DFT results

Crystal & Space group & Case & Functional & Remark & Result & observed \\
\hline
CdAlInSe$_{4}$ & I$\bar{4}$ & - & LDA & - & transverse wave speed c$_{T}$ in a polycrystalline solid 1.958 km/s; Debye temperature from elastic wave velocities 221.0 K & - \\
cubic BaF2 & Fm-3m & at 7.5 GPa & PBEsol & - & unit-cell parameter a 5.968 Å; mass density 5.479 g/cc; mean NN distance 2.584 Å; min. Ba–1NN distance 2.584 Å; largest Ba–ligand distance in the first coordination shell 2.584 Å; relative change in volume ΔV/V$_{0}$ -9.227 % & BaF2 (Fm-3m): density 4.89 g/cm³ (undoped); BaF2 (fluorite type, Fm-3m) at ambient pressure: a = 6.2 Å \\
CuAl3 & I4/mmm & - & EAM (force field) & - & V/N 15.6 Å³ per atom & - \\
cubic aluminum arsenide & - & - & LDA & - & V/N 22.6 Å³ per atom & volume 22.67 Å³/atom (diffraction) \\
stishovite (silica) & P4$_{2}$/mnm & - & PBEsol0 & - & calculated band gap E$_{g}$ 8.38 eV & optical gap 8.75 eV (single crystal, 290 K, optical absorption threshold) \\
D022 titanium trialuminide & I4/mmm & - & LDA & - & near-Fermi-level density of states (DOS, window half-width ≈ 0.2 eV) 0.425 states/eV per atom; Fermi-surface average of v$_{F}$ 4.638 10⁵ m/s & - \\
alpha-magnesium hydride & - & uniaxial [110] strain of +1% & PBEsol & - & Voigt–Reuss–Hill shear modulus 32.58 GPa; Young's modulus (Voigt–Reuss–Hill average) 80.35 GPa; E(ε) − E(0) 0.256 meV/atom; Poisson's ratio (Hill) 0.233; longitudinal sound speed in the polycrystalline material 8.059 km/s & - \\
LaSc$_{3}$P$_{4}$ & Pm$\bar{3}$m & - & PBEsol & - & bulk modulus K 89 GPa & - \\
AuCu3-type YIn$_{3}$ & - & under biaxial strain of -0.5% in the (001) plane & PBEsol & - & mass density 7.614 g/cc; mean NN distance 3.212 Å; min. Y–1NN distance 3.212 Å; largest Y–ligand distance in the first coordination shell 3.225 Å; relative change in the (001) interplanar spacing 0.317 % & - \\
HfTaNb2N4 & P4mm & - & r²SCAN+SOC & doubtful: it includes the strain energy of another functional's geometry & formation enthalpy -1.29 eV per atom & - \\
WTaC & R3m & - & r2SCAN & - & V/N 13.1 Å³ per atom & - \\
fluorite CdF2 & Fm-3m & +1.6% biaxial strain in the (001) plane, other dimensions held & PBEsol & - & mean NN distance 2.360 Å; min. Cd–1NN distance 2.360 Å; largest Cd–ligand distance in the first coordination shell 2.360 Å & - \\
Al4AsP3 & P-4m2 & - & PBEsol & - & formation enthalpy -0.53 eV per atom & - \\
CaGaSiH & P3m1 & - & PBEsol & - & mass density 3.498 g/cc; mean NN distance 2.066 Å; unit-cell parameter a 4.056 Å; c-axis lattice parameter 4.627 Å; average of the 3 shortest interatomic distances from the Ca site 2.360 Å & a = 4.091, c = 4.763 Å (diffraction) \\
KZnAs & P6$_{3}$/mmc & - & PBEsol & - & Voigt–Reuss–Hill shear modulus 24.96 GPa; Young's modulus (Voigt–Reuss–Hill average) 60.63 GPa; C$_{11}$ 108.4 GPa; C$_{12}$ 32.13 GPa; C$_{13}$ 9.38 GPa & - \\
Ga$_{2}$AlAs$_{2}$Sb & I$\bar{4}$m2 & - & MACE-MPA-0 (machine-learned potential) & - & min. optical phonon freq. at Γ (imag. as negative) 64.32 cm-1 & - \\
MgCd & Pmma & - & PBEsol & - & Debye temperature from elastic wave velocities 243.3 K & - \\
zinc-blende SiGe & F$\bar{4}$3m & under biaxial strain of -0.8% in the (001) plane & PET-OMat-S (machine-learned potential) & - & min. optical phonon freq. at Γ (imag. as negative) 402.7 cm-1; lattice thermal conductivity (κ$_{xx}$ + κ$_{yy}$ + κ$_{zz}$)/3 at room temperature 116.4 W/mK; lattice thermal conductivity κ$_{⊥}$ (normal to c) at room temperature 115.4 W/mK; κ$_{ph}$ ∥ c at room temperature 118.3 W/mK; isotropic average of the lattice thermal conductivity tensor at room temperature in the absence of isotopic disorder 161.4 W/mK & - \\
Si$_{2}$GeC & P$\bar{4}$m2 & - & PBEsol & doubtful: the cell and its end members may not have kept one structure & mixing energy relative to SiC and SiGe in the F$\bar{4}$3m structure 406.1 meV/atom & - \\
Sb$_{2}$AlNAs$_{2}$ & I$\bar{4}$m2 & - & r2SCAN & - & mass density 5.069 g/cc; mean NN distance 2.367 Å; unit-cell parameter a 4.168 Å; c-axis lattice parameter 16.38 Å; average of the 2 shortest interatomic distances from the Sb site 2.262 Å & - \\
InGaN$_{2}$ & P3m1 & under biaxial strain of -2% in the (0001) plane & PBEsol & - & unit-cell parameter a 3.284 Å; c-axis lattice parameter 5.559 Å; mass density 6.799 g/cc; mean NN distance 1.979 Å; min. In–1NN distance 2.085 Å; largest In–ligand distance in the first coordination shell 2.156 Å & - \\
WTiC2 & P-4m2 & - & PBE & - & formation enthalpy 0.02 eV per atom & - \\
ZrO$_{2}$ (zirconia) & P4$_{2}$/nmc & under biaxial strain of +1% in the (001) plane & PBEsol & - & unit-cell parameter a 3.623 Å; c-axis lattice parameter 5.155 Å; mass density 6.048 g/cc; mean NN distance 2.086 Å; min. O–1NN distance 2.086 Å; largest O–ligand distance in the first coordination shell 2.086 Å & unstrained ZrO2 (P42/nmc): a = 3.599, c = 5.159 Å (powder X-ray diffraction); unstrained ZrO2 (tetragonal, P42/nmc): density 6.1 g/cm³ (theoretical density) \\
SiC (silicon carbide) & P$\bar{6}$m2 & - & PET-OMAD-S (machine-learned potential) & - & relative energy vs. the sphalerite-type polymorph 1300 meV/atom & - \\
zinc-blende indium phosphide & F$\bar{4}$3m & under biaxial strain of -1.5% in the (111) plane & PBEsol & - & longitudinal sound speed in the polycrystalline material 4.885 km/s; transverse wave speed c$_{T}$ in a polycrystalline solid 2.567 km/s; Debye temperature from elastic wave velocities 293.1 K & unstrained InP (F-43m): longitudinal speed of sound 4.99 km/s; unstrained InP (zincblende, F-43m): transverse speed of sound 3.1 km/s (300 K), Debye temperature 321 K (300 K) \\
rock-salt ScP & Fm-3m & at 8 GPa & PW91 & - & calculated band gap E$_{g}$ 0.00 eV & ScP (Fm-3m) at ambient pressure: band gap 1.1 eV \\
K4ZnAs2 & R-3m & at 0.5 GPa & PBEsol & - & V/N 34.3 Å³ per atom & K4ZnAs2 (R-3m) at ambient pressure: volume 36.67 Å³/atom (293 K, diffraction) \\
fcc copper & - & at a pressure of 1.5 GPa & PW91 & - & V/N 11.9 Å³ per atom & Cu (Fm-3m) at ambient pressure: volume 11.60 Å³/atom (diffraction) \\
sudburyite (palladium antimonide) & P6$_{3}$/mmc & - & PBEsol & - & ρ$_{0λ}$ within the basal plane 10.04 10⁻¹⁶ Ω m²; bulk resistivity × MFP, c direction 10.35 10⁻¹⁶ Ω m² & - \\
GeSi$_{3}$ & P3m1 & (0001) in-plane biaxial strain of -3%, no out-of-plane cell relaxation & r2SCAN & - & mean NN distance 2.320 Å; min. Ge–1NN distance 2.330 Å; largest Ge–ligand distance in the first coordination shell 2.383 Å & - \\
RbF (rubidium fluoride) & Fm$\bar{3}$m & at the lattice parameters of CsF & GW (G0W0 from PBE) & - & calculated band gap E$_{g}$ 8.35 eV & unstrained RbF (Fm-3m): band gap 10.3 eV \\
CaMg$_{2}$Bi$_{2}$ & P$\bar{3}$m1 & at a pressure of 2 GPa & PBEsol & - & relative change in volume ΔV/V$_{0}$ -4.662 % & - \\